Calculated properties

r2SCAN gives ZrW2AlC4 (space group C2/m) a heat of formation of -0.2 eV atom⁻¹.
AM05 gives Mo4W3Nb2 (space group #164) an electronic DOS in a window of about ±0.2 eV centered on the Fermi energy of 0.415 states/eV per atom.
r2SCAN predicts that Zr2Al3Ga (space group Fmmm) has a mass density of 5.196 g/cm^3, a lattice constant a of 6.490 Å, a lattice constant b of 8.709 Å, a unit-cell edge length c of 15.07 Å and a mean Al-site bond distance (CN = 3) of 2.516 Å.
LDA predicts that Sn2SiGe5C2 (space group #8) (+2% biaxial strain parallel to (001), zero out-of-plane strain) has an electronic DOS in a window of about ±0.2 eV centered on the Fermi energy of 0.075 states/eV per atom.
r2SCAN gives CuPdNi2Mn2 (space group #139) (I4/mmm-ordered, unlike-pair fraction 67%) a magnetic moment of 1.6 Bohr magnetons per atom.
HSE06 gives Au2V (space group #63) (under uniaxial strain of -1.5% in the [100] direction) (remark: doubtful) an atomic volume of 17 Å^3/atom. Experimentally, unstrained Au2V (Cmcm) has a volume of 15.93 Å³/atom (diffraction).
r2SCAN gives CuCoW (space group #107) (in the unit cell of WRuCu) a reflectivity R(λ = 589 nm) of 59.11 %, a refractive index n (λ = 589 nm) of 4.360, a refractive index n (λ = 193 nm) of 1.251 and an extinction coefficient at 193 nm of 2.309.
r2SCAN+rVV10 gives VTa2TiS8 (space group #10) a magnetic moment of 0.2 Bohr magnetons per atom.
r2SCAN gives CrW3ZrN5 (space group #160) a heat of formation of -0.4 eV atom⁻¹.
PBEsol gives GaMn5 (space group #65) (+1% biaxial strain parallel to (001)) an electronic DOS in a window of about ±0.2 eV centered on the Fermi energy of 0.992 states/eV per atom, a degree of spin polarisation around EF of 35.05 %, a largest on-site spin moment of 2.683 μ_B, an elastic strain energy of 2.564 meV per atom and a mean in-plane stress σ∥ (positive = tensile) of 3.566 GPa.
HSE06 predicts that Ir2Zr2La (space group #139) has a computed band-gap energy of 0.0 eV.
SevenNet-0 (machine-learned potential) predicts that AgK2Cl (space group #63) (remark: doubtful: it relaxed to a cell whose proportions differ from the given one's by over 8%; without LO-TO splitting) has a top zone-centre optical mode of 147 cm⁻¹.
PBEsol gives BaRhO6I (space group P312) (at 10 GPa) (remark: doubtful: two programs disagree under PBEsol) an average electron effective mass of 1.45 m0.
r2SCAN predicts that Pt5TiP (space group #123) (+3% biaxial strain parallel to (001)) has a lattice constant a of 4.054 Å, a unit-cell edge length c of 6.662 Å, a mass density of 15.99 g/cm^3, a ⟨dNN⟩ of 2.566 Å, a smallest first-neighbour distance of titanium of 2.778 Å and a maximum distance from Ti to its first-shell neighbors of 2.867 Å.
rev-vdW-DF2 gives Bi2Ga2Te5 (space group #164) a heat of formation of -0.2 eV atom⁻¹.
SOGGA gives Ag3Pt (space group #139) an electronic DOS in a window of about ±0.2 eV centered on the Fermi energy of 0.285 states/eV per atom and an average vF of 9.418 10⁵ m/s.